At the r2SCAN+rVV10 level, Al₆PAs₃Sb₂ (space group Cm, #8) (at 8 GPa) shows a calculated bandgap of 0.77 eV.

According to PET-OMAD-S (machine-learned potential), ordered Sn₀.₅Si₀.₅O₂ (space group Cmmm, #65) (biaxially strained by +0.8% in the (001) plane) has a wavenumber of the lowest-lying optical phonon at the Brillouin zone centre (negative if imaginary) of 142.4 1/cm.

According to GLLB-SC, Ta3VO10 (space group Pm) (at 5 GPa) has a direction-averaged hole mass mh (harmonic mean) of 2.952 m₀.

According to DFT-PBEsol, a two-dimensional crystal of lead monoxide has a mean nearest-neighbour distance of 2.318 Å, a vertical height h between the lowest and highest atoms of 2.397 Å, a lattice constant a of 3.970 Å and a Pb-site bond length averaged over the 4 nearest neighbours of 2.318 Å.

At the PET-OMat-S (machine-learned potential) level, Ba2La2CdO6 (space group I4/mmm) (remark: without LO-TO splitting) shows a highest Γ-point phonon frequency of 720 1/cm.

At the DFT-PBE level, ordered Ge₁.₅Si₁.₅N₄ (space group Pm, #6) shows a direction-averaged hole mass mh (harmonic mean) of 1.228 m₀.

At the rev-vdW-DF2 level, Ge₂Si₅C (space group Pmm2, #25) ([010], [001] shear strain component = +1.8%) shows a calculated bandgap of 0.00 eV.

At the DFT-PBE level, ScGaO₃ (space group Cm, #8) (biaxially strained by -2.4% in the (010) plane) shows a volume per atom of 11.2 Å³/atom.

At the PBEsol+U level, alpha-HFeO₂ (under biaxial strain of +3% in the (010) plane, other dimensions fixed) shows a direction-averaged hole mass mh (harmonic mean) of 1.422 m₀ and a maximum local spin moment of 4.173 μ_B. In experiments on unstrained HFeO2 (Pnma), the ordered moment is 3.8 μB (powder, for Fe, quoted from Bocquet and Kennedy).

According to DFT-PBEsol, NbMoN₂ (space group Pmm2, #25) (biaxially strained by -3.6% in the (001) plane) has a volume per atom of 9.7 Å³/atom.

At the PET-OMat-S (machine-learned potential) level, RuNiSi₂ (space group P2₁, #4) (remark: without LO-TO splitting) shows a highest Γ-point phonon frequency of 431 1/cm.

According to PBE0@PBE, zirconium oxide (space group P4₂/nmc, #137) (under uniaxial strain of +1% in the [110] direction, other dimensions fixed) has a calculated Eg^dir of 6.807 eV. In experiments on ZrO2 (tetragonal, P42/nmc), the smallest direct gap is 5.87 eV (film, nanostructure, 5 nm layers in Al2O3 nanolaminate, Al2O3 absorption subtracted, optical transmission and reflection).

At the PET-MAD-S 1.6 (machine-learned potential) level, InTiCN (space group R3m, #160) shows a wavenumber of the lowest-lying optical phonon at the Brillouin zone centre (negative if imaginary) of -82.21 1/cm.

At the DFT-PBE level, AgBiO3 (space group R-3) (-1.6% biaxial strain in the (0001) plane) shows a calculated bandgap of 0.00 eV. When unstrained AgBiO3 (R-3) is measured, the optical gap is 0.8 eV (diffuse reflectance).

According to optB86b-vdW, AgCu₃Ni₂Sn₂ (space group Amm2, #38) has a N(E) within ~0.2 eV of EF of 0.457 states/eV per atom.

At the rSCAN level, Ti₂N₂O (space group Cmc2₁, #36) (biaxially strained by -1% in the (100) plane) (remark: doubtful) shows a direction-averaged hole mass mh (harmonic mean) of 2.075 m₀.